HSE gives ordered Ba$_{1.5}$Sr$_{0.5}$GeO$_{3}$ (space group P-3m1) ((10-10) biaxial strain, ε = +1%) (remark: doubtful) an electron effective mass m* of 0.94 m₀. HISS+SOC gives Cs$_{2}$K$_{4}$I$_{5}$Br (space group Amm2) an electron effective mass m* of 0.36 m₀. r²SCAN predicts that In$_{5}$GaAlP$_{7}$ (space group R3m) has an electron effective mass m* of 0.13 m₀. r²SCAN predicts that LuIn$_{3}$C$_{3}$ (space group P6$_{3}$/mmc) has an electron effective mass m* of 0.08 m₀. r²SCAN gives ZnBi$_{2}$O$_{4}$ (space group C2/m) (remark: doubtful) an electron effective mass m* of 0.73 m₀. r2SCAN+D3(BJ) gives C$_{10}$H$_{16}$N$_{2}$Se$_{2}$ (space group P-1) (external pressure of 1 GPa) (remark: doubtful) an electron effective mass m* of 2.33 m₀. GFN1-xTB (tight binding) predicts that Si$_{2}$GeC$_{3}$ (space group Cm) ((100) biaxial strain, ε = -0.8%) has an electron effective mass m* of 0.72 m₀. HSE predicts that MgZn$_{5}$S$_{6}$ (space group C222) (under uniaxial strain of -3% in the [001] direction, other dimensions fixed) has an electron effective mass m* of 0.21 m₀. r²SCAN gives Mg$_{3}$SeTe$_{2}$ (space group P-3m1) an electron effective mass m* of 0.25 m₀. GGA-PBEsol gives TiSiC2 (space group P-4m2) an electron effective mass m* of 0.50 m₀. r²SCAN gives ordered HfGe$_{0.5}$Si$_{0.5}$O$_{4}$ (space group I-4) ((001) biaxial strain, ε = +1%) an electron effective mass m* of 1.42 m₀. r2SCAN+rVV10 gives GeBi$_{2}$Te$_{4}$ (space group R-3m) (under uniaxial strain of -1.2% in the [11-20] direction) an electron effective mass m* of 0.12 m₀. GFN1-xTB (tight binding) predicts that HfSi$_{4}$C$_{5}$ (space group R3m) (remark: doubtful) has an electron effective mass m* of 3.08 m₀. DFT-LDA gives ordered Mg$_{0.5}$Zn$_{0.5}$O (space group I-42d) an electron effective mass m* of 0.27 m₀. HISS predicts that hexagonal close-packed Ar (external pressure of 4 GPa) has an electron effective mass m* of 0.49 m₀. Experimentally, Ar (solid, Fm-3m) at ambient pressure has an electron mass of 0.45 m_e (from Wannier series of CH3I impurity, impurity exciton spectra). WC gives HgWO$_{4}$ (space group I4$_{1}$/a) an electron effective mass m* of 0.56 m₀. DFT-LDA gives Cd$_{5}$BeS$_{5}$Se (space group Cm) an electron effective mass m* of 0.13 m₀. mTASK predicts that ordered Cd$_{0.5}$Hg$_{0.5}$S (space group Pna2$_{1}$) ((001) biaxial strain, ε = -0.75%) has an electron effective mass m* of 0.16 m₀. GGA-PBEsol gives hexagonal ZnTe (space group P6$_{3}$mc) an electron effective mass m* of 0.09 m₀. Experimentally, ZnTe (F-43m) has an electron mass of 0.13 m_e. r²SCAN predicts that LiVPb$_{2}$O$_{6}$ (space group R3) has an electron effective mass m* of 0.54 m₀. GFN1-xTB (tight binding) predicts that Ge$_{3}$C$_{4}$ (space group C2/m) (remark: doubtful) has an electron effective mass m* of 0.65 m₀. DFT-LDA predicts that C12H14N4O6Zn (space group P-1) (at 1 GPa) has an electron effective mass m* of 1.67 m₀. r²SCAN predicts that Bi$_{3}$SbTe$_{3}$ (space group P2$_{1}$/m) (remark: doubtful) has an electron effective mass m* of 0.22 m₀. r2SCAN+SOC predicts that orthorhombic WO$_{3}$ (space group Pbcn) (external pressure of 12 GPa) has an electron effective mass m* of 0.48 m₀. Experiment gives WO3 (P21/c) at ambient pressure an electron mass of 0.9 m_e (298 K, approximate value). PBEsol+D3 predicts that C$_{6}$H$_{8}$N$_{2}$Se$_{2}$ (space group P2$_{1}$/c) has an electron effective mass m* of 0.91 m₀. rVV10 predicts that C$_{8}$H$_{8}$BrNO$_{2}$ (space group P2$_{1}$) (shear strain of +4.5% between the [100] and [010] directions) (remark: doubtful: the cell isn't fully relaxed) has an electron effective mass m* of 5.43 m₀. GGA-PBEsol predicts that zincblende MgTe has an electron effective mass m* of 0.17 m₀. GGA-PBEsol gives cubic SrTiO$_{3}$ (shear strain of +4.5% between the [001] and [110] directions) an electron effective mass m* of 0.53 m₀. Experimentally, SrTiO3 (Pm-3m) has an electron mass of 1.3 m_e (density-of-states, degenerate n-type, Schottky barrier tunnelling). GGA-PBEsol gives RaSr$_{4}$O$_{5}$ (space group C2/m) (remark: doubtful) an electron effective mass m* of 0.50 m₀. HSE06+D3 predicts that N (space group Immm) (external pressure of 3 GPa) has an electron effective mass m* of 1.46 m₀. GGA-PBEsol predicts that CsYHgSe$_{3}$ (space group Cmcm) (under uniaxial strain of -0.75% in the [010] direction) has an electron effective mass m* of 0.21 m₀. r²SCAN gives Mg$_{2}$YSbO$_{6}$ (space group R3) an electron effective mass m* of 0.46 m₀.